Calculated properties

With PET-OMAD-S (machine-learned potential), we obtain for AlB2-type MgB2 (P6/mmm) (+3% uniaxial strain along [1-100]) (remark: without LO-TO splitting) a highest zone-center phonon frequency of 740 cm-1.

Calculations on rock-salt CsBr (Fm-3m) (-4.5% biaxial strain in the (001) plane, other dimensions held) with PBE+D4 (remark: without LO-TO splitting) yield a highest zone-center phonon frequency of 99 cm-1. As measured, unstrained CsBr (Pm-3m) has a highest zone-centre phonon of 76.39 cm⁻¹ (measured phonon dispersion).

With MACE-MPA-0+D3(BJ) (machine-learned potential), we obtain for HfSSe (P2/m, No. 10) (-1.5% biaxial strain in the (100) plane) (remark: without LO-TO splitting) a highest zone-center phonon frequency of 313 cm-1.

With CHGNet 0.3.0 (machine-learned potential), we obtain for Ti₃CN₂ (P3̄m1, No. 164) (+1% biaxial strain in the (0001) plane) (remark: without LO-TO splitting) a highest zone-center phonon frequency of 562 cm-1.